Computed values

Calculations on Hf₂CO (R3m, #160) with r2SCAN+D3(BJ)-ATM (remark: doubtful) yield a mean Fermi velocity of 3.395 10⁵ m/s.
Calculations on niobium(III) nitride (NbN) (P6₃mc, #186) with DFT-PBEsol yield a volume of 12.9 Å³/atom. Experiment gives NbN (Fm-3m) a volume of 10.50 Å³/atom (diffraction).
With MACE-MPA-0 (machine-learned potential), we obtain for VAlNAs (P3m1, #156) (remark: doubtful: it relaxed to a cell whose proportions differ from the given one's by over 8%) a lowest optical phonon at the zone centre (negative if imaginary) of 90.61 cm⁻¹.
With DFT-PBEsol, we obtain for ordered Ga₀.₅In₀.₅As (P-4m2, #115) a bulk modulus of 61 GPa.